First-principles data

CoFe2 (Fmmm); PBE (remark: doubtful); DOS within ~0.2 eV of EF 0.665 states/eV per atom
B-Ta2O5 (C2/c), (001) surface, 13.4 Å film; HSEsol; computed direct band gap 4.280 eV [observed: bulk Ta2O5 (Amm2): band gap 4.0 eV (powder, diffuse reflectance)]
SrCa3 (Pm-3m); r²SCAN; volume 46.5 Å3/atom
CoNb4Si (P4/mcc), (101) surface plane, 5.8 Å film; PET-OMAD-S (machine-learned potential); surface formation energy 2.44 J/m2
Mn2SmSi2 (I4/mmm); r²SCAN (remark: doubtful); DOS within ~0.4 eV of EF 1.060 states/eV per atom; spin polarization P close to the Fermi level 28.50 %
Ga2InAs2Sb (Imm2), under -1% of biaxial strain in the (001) plane (on the ordered crystal's own axes); PBEsol; a 4.149 angstrom; lattice constant b 12.54 angstrom; lattice constant c 6.000 angstrom
GaRbF4 (I-4m2), (100) surface plane, 11.1 Å film; LDA; mean NN distance 1.969 angstrom; vertical distance between the film's topmost and bottommost nuclei 10.02 angstrom; shortest interatomic distance 1.806 angstrom
AlIn4P4As (R3m); PET-OMAD-S (machine-learned potential); volume 24.9 Å3/atom